First-principles data

DFT (PBEsol) predicts that MnGa2Se4 (space group I-4) (spins parallel) has a calculated bandgap of 0.6 eV. Experiment gives MnGa2Se4 (I-4) a band gap of 2.5 eV (single crystal, 298 K, optical absorption edge).